Computed values

| Crystal | Symmetry | Functional | Remark | Result | measured |
|---|---|---|---|---|---|
| antifluorite SnMg2 | No. 225 | AM05 | - | lattice parameter a 6.756 Å | a = 6.765 Å (antifluorite, 298 K) |
| CdBiO2Cl | No. 11 | r2SCAN | - | lattice parameter a 6.120 Å; unit-cell parameter b 4.159 Å; c 7.609 Å; lattice angle β 100.68 ° | a = 7.588, b = 4.14, c = 6.059 Å (293 K, powder X-ray diffraction, on the paper's own axes) |
| C54 TiSi2 | Fddd | r2SCAN+D3 | - | lattice parameter a 4.744 Å; unit-cell parameter b 8.162 Å; c 8.479 Å | a = 4.8, b = 8.268, c = 8.552 Å (diffraction, on the paper's own axes) |
| livingstonite HgSb4S8 | - | revPBE | it relaxed far from the starting structure | lattice parameter a 30.120 Å; unit-cell parameter b 4.271 Å; c 30.907 Å; lattice angle β 103.46 ° | - |